{"compound": "SrO2", "space_group": "I4/mmm", "system": "-1% uniaxial strain along [100]", "method": "DFT-PBEsol", "atomic volume [Å3/atom]": 13.6, "measured": "unstrained SrO2 (I4/mmm): volume 13.76 Å³/atom (diffraction)"}
{"compound": "rhombohedral LiN3", "space_group": "R-3m, #166", "method": "rSCAN", "remark": "doubtful", "hole effective mass (harmonic mean over directions) [m₀]": 1.956}
{"compound": "rhombohedral CoAgRu5", "space_group": "R3m, #160", "method": "SevenNet-0 (machine-learned potential)", "formation energy per atom [eV atom⁻¹]": 0.27}
{"compound": "rhombohedral Hf2ZrN2", "space_group": "R3m, #160", "system": "at 5 GPa", "method": "LAK", "reflectance (589 nm) [%]": 48.11, "RI at 589 nm": 2.695, "589 nm extinction coefficient": 2.669, "RI at 193 nm": 2.447, "193 nm extinction coefficient": 1.438}
{"compound": "tetragonal Pd9CuSn2", "space_group": "P4/mmm, #123", "method": "DFT-r2SCAN", "density of states within about 0.4 eV of the Fermi energy [states/eV per atom]": 0.749}
{"compound": "V5S4", "space_group": "I4/m", "system": "+0.5% uniaxial strain along [001]", "method": "DFT-r2SCAN", "atomic volume [Å3/atom]": 14.1, "measured": "unstrained V5S4 (I4/m): volume 14.47 Å³/atom (diffraction)"}
{"compound": "tetragonal Ba4BiTe2I", "space_group": "I4/mmm, #139", "method": "GW (G0W0@r2SCAN)", "calculated min. direct gap [eV]": 1.484}
{"compound": "monoclinic CuV2Se6", "space_group": "C2/m, #12", "system": "keeping the CuNb2Se6 lattice", "method": "rev-vdW-DF2", "density of states within about 0.2 eV of the Fermi energy [states/eV per atom]": 0.465}
{"compound": "tetragonal Cs2CuAuCl6", "space_group": "I4/mmm, #139", "method": "GAM", "Debye temperature from elastic constants [K]": 136.1}
{"compound": "BiInO3", "space_group": "Pna21", "method": "DFT-r2SCAN", "a [Å]": 5.979, "cell parameter along the b axis [Å]": 5.637, "c [Å]": 8.414, "crystal density [g/cm³]": 8.708, "mean nearest-neighbour distance [Å]": 2.164, "shortest O nearest-neighbour distance [Å]": 2.142, "measured": "a = 5.955, b = 5.602, c = 8.386 Å (diffraction, on the paper's own axes)"}
{"compound": "Zn5Ir6Al", "space_group": "Immm", "method": "DFT-r2SCAN", "atomic volume [Å3/atom]": 13.5}
{"compound": "NbCr3Al2C2", "space_group": "P3m1", "system": "-2% biaxial strain in the (0001) plane", "method": "HISS", "remark": "doubtful: the average over energy may be far from the value at the Fermi level itself, and can even change the other way", "density of states within about 0.2 eV of the Fermi energy [states/eV per atom]": 0.252}
{"compound": "tetragonal Co2WGe3", "space_group": "P-4m2, #115", "system": "keeping the Co2WSi3 lattice", "method": "SCAN", "density of states within about 0.2 eV of the Fermi energy [states/eV per atom]": 0.106}
{"compound": "hemusite (Cu6SnMoS8)", "system": "at 8 GPa", "method": "GLLB-SC", "calculated E_gap [eV]": 1.33}
{"compound": "orthorhombic URuB4", "space_group": "Cmmm, #65", "method": "HSEsol", "calculated E_gap [eV]": 0.00}
{"compound": "tetragonal USeAs", "space_group": "P4/nmm, #129", "method": "PBEsol+SOC", "density of states within about 0.2 eV of the Fermi energy [states/eV per atom]": 1.478, "maximum site-projected spin moment [μ_B]": 1.649, "highest atom-resolved orbital moment mL in absolute value [μ_B]": 2.188, "measured": "ordered moment 1.5 μB (ZrSiS type, for U)"}
{"compound": "tetragonal CsKNa2Zn4P4", "space_group": "I4mm, #107", "method": "DFT-HSE06", "calculated E_gap [eV]": 1.15}
{"compound": "trigonal Hf2SnV2Te10", "space_group": "P-3m1, #164", "method": "DFT (LDA)", "remark": "doubtful: it includes the strain energy of another functional's geometry", "formation energy per atom [eV atom⁻¹]": -0.39}
{"compound": "tetragonal Cs3MoO8", "space_group": "I-42m, #121", "method": "PET-OMat-S (machine-learned potential)", "remark": "without LO-TO splitting", "highest Γ-point phonon frequency [cm⁻¹]": 931}
{"compound": "monoclinic SbAlCl6", "space_group": "C2/m, #12", "system": "(010) in-plane biaxial strain of +1%, no out-of-plane cell relaxation", "method": "r2SCAN50", "calculated E_gap [eV]": 7.13}
{"compound": "Li2KICl2", "space_group": "I-42m", "method": "DFT-PBEsol", "elastic stiffness constant C11 [GPa]": 19.14, "elastic stiffness constant C12 [GPa]": 21.26, "elastic stiffness constant C13 [GPa]": 14.96, "elastic stiffness constant C33 [GPa]": 27.19, "elastic stiffness constant C44 [GPa]": 0.42}
{"compound": "As", "space_group": "Pm-3m", "method": "DFT-HSE06", "density of states within about 0.2 eV of the Fermi energy [states/eV per atom]": 0.349, "average band velocity magnitude at EF [10⁵ m/s]": 18.91}
{"compound": "VGaF3", "space_group": "Pm-3m", "method": "DFT-HSE06", "atomic volume [Å3/atom]": 14.2}
{"compound": "monoclinic C4H4Cl2HgN2O", "space_group": "P21/c, #14", "method": "r2SCAN+D3(BJ)", "remark": "doubtful: two programs disagree under rVV10", "electron effective mass [m₀]": 2.14}